crystal & symmetry & system & theory & remark & result & experimental value \\
\hline
ordered Al₀.₂Sc₀.₈N & #166 & - & HSE03 & - & calculated largest Eg near the Fermi energy 0.969 eV; calculated E_gap (HOMO-LUMO) 0.969 eV & - \\
HfTi3O8 & C222 & - & HSEsol & - & calculated largest Eg near the Fermi energy 3.686 eV; calculated E_gap (HOMO-LUMO) 3.686 eV & - \\
Sb₂SSeI₂ & #31 & neutral sulfur vacancy (VS), 24-atom host supercell & r2SCAN+D4 & - & calculated largest Eg near the Fermi energy 1.574 eV; calculated E_gap (HOMO-LUMO) 1.574 eV & - \\
SnGeO4 & Pnc2 & - & HSE06@PBE & - & calculated largest Eg near the Fermi energy 3.113 eV; calculated E_gap (HOMO-LUMO) 3.113 eV & - \\
MgZnO2 & P3m1 & neutral O vacancy (site 4 of 6), 36-atom cell & HSE06@PBE & - & calculated largest Eg near the Fermi energy 1.437 eV; calculated E_gap (HOMO-LUMO) 0.960 eV & Mg0.5Zn0.5O (alloy): band gap 4.5 eV (film) \\
Ga₅AlN₆ & #8 & - & PBE+D3(BJ) & - & calculated largest Eg near the Fermi energy 2.295 eV; calculated E_gap (HOMO-LUMO) 2.295 eV & - \\
tungstenite (WS₂) & #194 & - & HSE & - & calculated largest Eg near the Fermi energy 1.578 eV; calculated E_gap (HOMO-LUMO) 1.578 eV & band gap 1.3 eV (2H, indirect) \\
ordered Ge₀.₅Si₀.₅O₂ & #7 & - & PBE+D3(BJ) & - & calculated largest Eg near the Fermi energy 4.514 eV; calculated E_gap (HOMO-LUMO) 4.514 eV & - \\
Sn3N4 & I41/amd & - & B3LYP & - & calculated largest Eg near the Fermi energy 2.053 eV; calculated E_gap (HOMO-LUMO) 2.053 eV & Sn3N4 (Fd-3m): band gap 1.6 eV (powder, soft X-ray absorption and emission spectroscopy) \\
rhombohedral CsGeBr₃ & - & germanium-site bismuth (BiGe), 1 in every 7 substituted & GGA-PBEsol & - & calculated largest Eg near the Fermi energy 0.375 eV; calculated E_gap (HOMO-LUMO) 0.000 eV & - \\
Li2CaGeSO3 & Cm & - & GGA-PBEsol & - & calculated largest Eg near the Fermi energy 3.485 eV; calculated E_gap (HOMO-LUMO) 3.485 eV & - \\
cristobalite-type BPO₄ & - & neutral phosphorus vacancy (VP), 48-atom host supercell & GGA-PBE & - & calculated largest Eg near the Fermi energy 5.149 eV; calculated E_gap (HOMO-LUMO) 0.418 eV & - \\
ordered W₀.₅Mo₀.₅SSe & #156 & - & HSE06@PBE & - & calculated largest Eg near the Fermi energy 1.148 eV; calculated E_gap (HOMO-LUMO) 1.148 eV & W0.5Mo0.5SSe (alloy, P63/mmc): optical gap 1.74 eV (nanostructure, UV-Vis absorbance) \\
YGa₄AlN₆ & #8 & neutral gallium vacancy (VGa) (site 2 of 2), 36-atom host supercell & r2SCAN+rVV10 & - & calculated largest Eg near the Fermi energy 1.298 eV; calculated E_gap (HOMO-LUMO) 0.805 eV & - \\
Ba₃CdF₈ & #6 & - & PBE+D3 & - & calculated largest Eg near the Fermi energy 4.813 eV; calculated E_gap (HOMO-LUMO) 4.813 eV & - \\
HfSiC₂ & #156 & - & HSE06@PBE & - & calculated largest Eg near the Fermi energy 1.586 eV; calculated E_gap (HOMO-LUMO) 1.586 eV & - \\
ordered Sn₀.₅Ge₀.₅P₂O₇ & #1 & phosphorus-site silicon (SiP) (site 3 of 4), x_Si = 25% & HSE & - & calculated largest Eg near the Fermi energy 4.881 eV; calculated E_gap (HOMO-LUMO) 0.675 eV; net spin magnetisation per cell 1 μ_B; maximum atom-resolved spin moment 0.399 μ_B & - \\
YSc₆InN₈ & #65 & neutral indium on the scandium site (InSc) (site 2 of 3), 32-atom host supercell & GGA-PBEsol & - & calculated largest Eg near the Fermi energy 0.556 eV; calculated E_gap (HOMO-LUMO) 0.556 eV & - \\
Zn2SeTe & P2 & - & PBE+D3(BJ) & - & calculated largest Eg near the Fermi energy 0.512 eV; calculated E_gap (HOMO-LUMO) 0.512 eV & ZnSe0.5Te0.5 (alloy, F-43m): band gap 2.3 eV \\
zincblende SiC & - & silicon-site indium (InSi), 1 in every 27 substituted & MS2 & - & calculated largest Eg near the Fermi energy 1.190 eV; calculated E_gap (HOMO-LUMO) 0.000 eV & undoped SiC (3C, F-43m): band gap 2.36 eV (approximate) \\
Ga2Al2GeO8 & C2/m & In substituting for Ga, 1 in 4 & HSE06@PBE & - & calculated largest Eg near the Fermi energy 4.356 eV; calculated E_gap (HOMO-LUMO) 4.356 eV & - \\
Mg₂OsH₆ & #225 & magnesium-site scandium (ScMg), 1 in every 16 substituted & mBJ & - & calculated largest Eg near the Fermi energy 3.387 eV; calculated E_gap (HOMO-LUMO) 0.000 eV & - \\
Ba₂AlTaO₆ & #225 & neutral barium vacancy (VBa), 40-atom host supercell & HSE06+D3(BJ)-ATM & doubtful: the moment doesn't fit the electron count, so bands are partly filled on this k-mesh & calculated largest Eg near the Fermi energy 5.093 eV; calculated E_gap (HOMO-LUMO) 0.000 eV; net spin magnetisation per cell 1 μ_B; maximum atom-resolved spin moment 0.049 μ_B & - \\
PbSnO3 & Cmcm & - & B3LYP & - & calculated largest Eg near the Fermi energy 3.622 eV; calculated E_gap (HOMO-LUMO) 3.622 eV & PbSnO3 (Fd-3m): band gap 2.8 eV (powder, UV-vis diffuse reflectance) \\
ordered Si₀.₅Ge₀.₂₅Sn₀.₂₅ & #115 & - & r2SCAN+rVV10 & - & calculated largest Eg near the Fermi energy 0.394 eV; calculated E_gap (HOMO-LUMO) 0.394 eV & - \\
ordered InSe₀.₅S₀.₅ & - & neutral indium on the selenium site (InSe) in a sheet, 36-atom host supercell & PBE+D3 & doubtful & calculated largest Eg near the Fermi energy 0.575 eV & - \\
LiGe₂N₃ & #36 & nitrogen-site carbon (CN) (4-fold site), 1 in every 18 substituted & HSE06@PBE & doubtful & calculated largest Eg near the Fermi energy 2.014 eV & undoped LiGe2N3 (Cmc21): band gap 4.16 eV \\
ordered AgAl₀.₅Ga₀.₅Te₂ & #82 & neutral aluminum vacancy (VAl), 32-atom host supercell & GGA-PBE & - & calculated largest Eg near the Fermi energy 0.645 eV; calculated E_gap (HOMO-LUMO) 0.000 eV & - \\
Si₂CO₆ & #5 & oxygen-site nitrogen (NO) (site 1 of 3), x_N = 16.7% & GGA-PBEsol & - & calculated largest Eg near the Fermi energy 4.621 eV; calculated E_gap (HOMO-LUMO) 0.550 eV & - \\
ordered Si₀.₅Ge₀.₅ & #25 & germanium-site carbon (CGe) (site 3 of 4), 1 in every 12 substituted & HSE06@PBE & doubtful: the k-points may have missed a band edge, or a crossing of bands & calculated largest Eg near the Fermi energy 0.953 eV; calculated E_gap (HOMO-LUMO) 0.953 eV & Si0.5Ge0.5 (alloy, amorphous): optical gap 1.45 eV (film, hydrogenated a-Si,Ge:H, about 50 at.% Ge, glow discharge, Tauc plot) \\
LiIO₃ & #143 & - & GGA-PBEsol & - & calculated largest Eg near the Fermi energy 3.299 eV; calculated E_gap (HOMO-LUMO) 3.299 eV & LiIO3 (P63): band gap 4.43 eV (experimental indirect gap at room temperature) \\
YSc₂InN₄ & #99 & scandium-site hafnium (HfSc) (site 1 of 2), 1 in every 8 substituted & GGA-PBEsol & doubtful & calculated largest Eg near the Fermi energy 0.233 eV & - \\